DFT results

formula & symmetry & system & expt. & method & remark & result \\
\hline
tantalum disulphide & - & two-dimensional (2D) nanosheet, two layers, parallel, S over a hollow & - & DFT (LDA) & - & density of states within about 0.2 eV of the Fermi energy 0.748 states/eV per atom \\
Al2LaBaSi2 & P6/mmm & 2 + 2 superlattice & - & DFT-PBEsol & - & ρ 4.252 g cm⁻³; nearest-neighbor distance averaged over all atoms 2.802 angstrom; lattice constant a 4.351 angstrom; c-axis length 18.41 angstrom; average distance from Si to its 3 nearest neighbors 2.512 angstrom; average distance from Al to its 3 nearest neighbors 2.512 angstrom \\
Al2SbAs & P-4m2 & 1 + 1 superlattice & - & DFT-PBE & - & ΔEf -0.3 eV per atom \\
cadmium dichloride & - & two-dimensional (2D) nanosheet & - & DFT-HSE06 & - & theoretical smallest direct gap 5.121 eV \\
ZnCdSSe & P3m1 & - & - & DFT-PBEsol & - & lattice constant a 4.047 angstrom; c-axis length 6.649 angstrom; ρ 5.085 g cm⁻³; nearest-neighbor distance averaged over all atoms 2.402 angstrom; average distance from Zn to its 4 nearest neighbors 2.430 angstrom \\
ZrHf2CN2 & P3m1 & - & - & DFT-PBE & - & density of states within about 0.4 eV of the Fermi energy 0.267 states/eV per atom \\
GaIn2P2As & Imm2 & - & - & PBE+D2 & doubtful: it includes the strain energy of another functional's geometry & ΔEf -0.1 eV per atom \\
CdSnCs2I6 & P4/m & - & - & DFT-PBE & - & lattice constant a 8.525 angstrom; c-axis length 6.353 angstrom; ρ 4.526 g cm⁻³; nearest-neighbor distance averaged over all atoms 3.243 angstrom; average distance from Cs to its 8 nearest neighbors 4.117 angstrom \\
Al2In2SbAs2P & Pmm2 & 1 + 1 superlattice & - & DFT (LDA) & doubtful: it includes the strain energy of another functional's geometry & ΔEf -0.2 eV per atom \\
cadmium difluoride & - & two-dimensional (2D) nanosheet, two layers, parallel, F over a deeper F & - & DFT-HSE06 & - & electron affinity χ 4.9 eV \\
ZrHfSSeTe2 & P3m1 & 1 + 1 superlattice & - & DFT (LDA) & - & density of states within about 0.4 eV of the Fermi energy 0.252 states/eV per atom \\
Al2LiNaS4 & P3m1 & 1 + 1 superlattice & - & SevenNet-l3i5 (machine-learned potential) & - & c44 9.84 GPa \\
indium(II) telluride & - & two-dimensional (2D) nanosheet, two layers, turned 180°, Te over Te & - & PBE+D3(BJ) & - & IP 5.2 eV \\
WMnSi2 & Amm2 & - & - & DFT-PBE & doubtful: it includes the strain energy of another functional's geometry & ΔEf 0.0 eV per atom \\
platinic oxide & - & two-dimensional (2D) nanosheet, two layers, turned 180°, O over a deeper O & - & SevenNet-0+D3(BJ) (machine-learned potential) & - & adhesion energy between the two layers 0.360 J/m² \\
ZnCdHg2S2Te2 & P3m1 & 2 + 2 superlattice & - & DFT (LDA) & - & ΔEf -0.3 eV per atom \\
TiZrSi2N4O2 & P1 & 1 + 1 superlattice & - & DFT-r2SCAN & - & electron effective mass m* 2.62 m_0 \\
wurtzite aluminium antimonide & P63mc & - & AlSb (F-43m): volume 28.86 Å³/atom (diffraction) & PET-OMat-S (machine-learned potential) & - & average volume per atom 30 Å³/atom \\
L10 PtPd & P4/mmm & 1 + 1 superlattice & - & revPBE & - & average volume per atom 16 Å³/atom \\
BiAg2Ba2As & P-6m2 & 1 + 1 superlattice & - & DFT-PBEsol & - & bulk elastic modulus 45 GPa \\
Ti2TaNbCu4 & P4/mmm & - & - & rSCAN & doubtful: it includes the strain energy of another functional's geometry & ΔEf 0.1 eV per atom \\
Ta2TiHfN4 & P2/m & - & - & RPBE & doubtful: it includes the strain energy of another functional's geometry & ΔEf -1.1 eV per atom \\
tungsten(IV) sulfide & - & two-dimensional (2D) nanosheet & - & MACE-MPA-0+D3(BJ) (machine-learned potential) & - & ΔEf -0.9 eV per atom \\
Cd3ZnS2TeSe & Pm & 1 + 1 superlattice & - & DFT-PBE & - & ρ 5.032 g cm⁻³; nearest-neighbor distance averaged over all atoms 2.549 angstrom; lattice constant a 7.077 angstrom; b lattice parameter 4.260 angstrom; c-axis length 7.369 angstrom; lattice parameter β (conventional cell) 90.02 degrees \\
Hf2GeSiO8 & I-4 & - & - & MACE-MPA-0 (machine-learned potential) & - & bulk elastic modulus 223 GPa \\
Fe2CoNiB4 & Pmm2 & 1 + 1 superlattice & - & PET-OMat-S (machine-learned potential) & - & bulk elastic modulus 270 GPa \\
GaTi2C MAX phase & P63/mmc & - & - & RPBE & doubtful: it includes the strain energy of another functional's geometry & ΔEf -0.8 eV per atom \\
SrBaCl4 & Pmmn & 2 + 2 superlattice & - & DFT (LDA) & doubtful: it includes the strain energy of another functional's geometry & ΔEf -2.7 eV per atom \\
In3NAs2 & Imm2 & - & - & PBE+D3 & - & average volume per atom 24 Å³/atom \\
NiPdCo & P3m1 & - & - & DFT (LDA) & - & total magnetic moment per atom 0.9 Bohr magnetons per atom \\
BaSrCa2N2Cl2 & R3m & 2 + 2 superlattice & - & B3LYP & - & theoretical E_gap 2.6 eV \\
hexagonal trinickel nitride & - & - & - & DFT-PBEsol & - & average volume per atom 10 Å³/atom \\